{"compound": "Sc2NiRuGa2", "space_group": "Pmma, no. 51", "system": "1 + 1 superlattice", "method": "GGA-PBEsol", "N(E) within ~0.4 eV of EF [states/eV per atom]": 0.794, "shear modulus (VRH average) [GPa]": 61.10, "VRH-averaged elastic modulus E [GPa]": 160.0, "Poisson's ratio from the Hill-averaged bulk and shear moduli": 0.309, "vL (polycrystal) [km s⁻¹]": 5.634, "transverse acoustic velocity vT in polycrystalline form [km s⁻¹]": 2.961}
{"compound": "Co2NiCuIn4", "space_group": "Pmm2, no. 25", "method": "r²SCAN", "remark": "doubtful: it includes the strain energy of another functional's geometry", "ΔHf [eV/atom]": 0.07}
{"compound": "Ti2TaMoCu2", "space_group": "P2_1/m, no. 11", "system": "2 + 2 superlattice", "method": "r2SCAN+SOC", "volume per atom [Å³/atom]": 15.0}
{"compound": "wurtzite-derived Zn2SbN3", "method": "GGA-PBEsol", "theoretical bandgap energy [eV]": 0.19, "measured": "Zn2SbN3 (alloy, P63mc): band gap = 1.55 eV (film, 4.25 K, near-band-edge photoluminescence)"}
{"compound": "MnAlB", "space_group": "C2/m, no. 12", "method": "HSE", "volume per atom [Å³/atom]": 10.1}
{"compound": "InCrFCl2", "space_group": "P4/mmm, no. 123", "method": "GGA-PBEsol", "volume per atom [Å³/atom]": 19.9}
{"compound": "orthorhombic perovskite KNbO3", "method": "LMBJ", "me* [m₀]": 0.67}
{"compound": "TaNbAu6Zn4", "space_group": "P4/mmm", "system": "1 + 1 superlattice", "method": "DFT-LDA", "remark": "doubtful: it includes the strain energy of another functional's geometry", "ΔHf [eV/atom]": -0.20}
{"compound": "SiGeO4", "space_group": "P2221", "system": "2 + 2 superlattice", "method": "HSE", "volume per atom [Å³/atom]": 15.8}
{"compound": "Mg2ZnAs2", "space_group": "P3m1", "method": "DFT-LDA", "theoretical bandgap energy [eV]": 0.36}
{"compound": "ScInNb2O8", "space_group": "P2, no. 3", "system": "1 + 1 superlattice", "method": "BLYP", "theoretical bandgap energy [eV]": 2.39}
{"compound": "Na2TiAlTe4", "space_group": "P-3m1, no. 164", "system": "1 + 1 superlattice", "method": "r²SCAN", "volume per atom [Å³/atom]": 26.9}
{"compound": "L12 TiPt3", "space_group": "Pm-3m", "method": "GGA-PBEsol", "volume per atom [Å³/atom]": 14.8, "measured": "volume = 14.80 Å³/atom (diffraction)"}
{"compound": "Sr2H2O2ClBr", "space_group": "P3m1, no. 156", "method": "GGA-PBEsol", "elastic constant C33 [GPa]": 62.32, "elastic constant C44 [GPa]": 10.92, "median optical transition energy E_med [eV]": 9.136, "Poisson's ratio from the Hill-averaged bulk and shear moduli": 0.324, "vL (polycrystal) [km s⁻¹]": 4.066, "transverse acoustic velocity vT in polycrystalline form [km s⁻¹]": 2.076}
{"compound": "CaLaTeSe", "space_group": "P4/mmm", "system": "1 + 1 superlattice", "method": "GGA-PBEsol", "ΔHf [eV/atom]": -1.74}
{"compound": "ZrTa3AlSn", "space_group": "Aem2, no. 39", "system": "1 + 1 superlattice", "method": "GGA-PBEsol", "N(E) within ~0.4 eV of EF [states/eV per atom]": 0.640}
{"compound": "YSeS", "space_group": "Pmmm, no. 47", "system": "1 + 1 superlattice", "method": "WC", "median optical transition energy E_med [eV]": 4.615}
{"compound": "NbS2", "space_group": "R-3m, no. 166", "method": "rev-vdW-DF2", "ΔHf [eV/atom]": -1.18, "measured": "NbS2 (phase not stated): formation enthalpy = -1.23 eV/atom (298.15 K)"}
{"compound": "Ca4LaLuGe2N2", "space_group": "P4/mmm, no. 123", "system": "2 + 2 superlattice", "method": "r²SCAN", "calculated density [g cm⁻³]": 4.917, "mean nearest-neighbour (NN) spacing [Å]": 2.556, "length of lattice vector a [Å]": 4.759, "c-axis lattice parameter [Å]": 19.31, "average nearest-neighbor distance around La (CN = 2) [Å]": 2.541, "average nearest-neighbor distance around Lu (CN = 2) [Å]": 2.285}
{"compound": "FeRuPt", "space_group": "I4mm, no. 107", "method": "PET-OMat-S (machine-learned potential)", "remark": "not the ground state", "volume per atom [Å³/atom]": 13.2}
{"compound": "PrFeSi2", "space_group": "Cmcm", "method": "PET-OMat-S (machine-learned potential)", "volume per atom [Å³/atom]": 17.6, "measured": "volume = 17.55 Å³/atom (diffraction)"}
{"compound": "Mn2FeIr2CoAlGa", "space_group": "P-4m2, no. 115", "system": "2 + 2 superlattice", "method": "r2SCAN+rVV10", "remark": "doubtful: the cell's symmetry or starting geometry may have kept it from a lower structure", "N(E) within ~0.4 eV of EF [states/eV per atom]": 0.557, "degree of spin polarisation around EF [%]": -5.14}
{"compound": "SrO4", "space_group": "P2/m, no. 10", "method": "SCAN+rVV10", "remark": "doubtful: it includes the strain energy of another functional's geometry", "ΔHf [eV/atom]": -1.08}
{"compound": "Sc4Hf2TlIn", "space_group": "P4/mmm, no. 123", "system": "3 + 3 superlattice", "method": "PET-OMat-S (machine-learned potential)", "volume per atom [Å³/atom]": 23.1}
{"compound": "AgAuF4", "space_group": "Pmmn, no. 59", "system": "2 + 2 superlattice", "method": "DFT-LDA", "N(E) within ~0.4 eV of EF [states/eV per atom]": 0.599}
{"compound": "Bi2TaNbO8", "space_group": "P-1", "system": "2 + 2 superlattice", "method": "r²SCAN", "mh* (harmonic average over directions) [m₀]": 0.866}
{"compound": "V5Cu", "space_group": "P4/mmm, no. 123", "method": "GGA-PBEsol", "N(E) within ~0.4 eV of EF [states/eV per atom]": 1.253}
{"compound": "TiMoSe2Te2", "space_group": "P3m1, no. 156", "method": "MVS", "N(E) within ~0.4 eV of EF [states/eV per atom]": 0.389}
{"compound": "Zr2TaBi", "space_group": "P4/mmm", "method": "r²SCAN", "N(E) within ~0.4 eV of EF [states/eV per atom]": 0.642}
{"compound": "BiSeCl", "space_group": "P63mc", "method": "HSE06+D3(BJ)", "volume per atom [Å³/atom]": 28.3}
{"compound": "TaMoVCrC2", "space_group": "Pm, no. 6", "system": "1 + 1 superlattice", "method": "r2SCAN+rVV10", "ΔHf [eV/atom]": -0.33}
{"compound": "BaSrGaNbO6", "space_group": "R-3m, no. 166", "system": "2 + 2 superlattice", "method": "N12", "remark": "doubtful", "me* [m₀]": 1.45}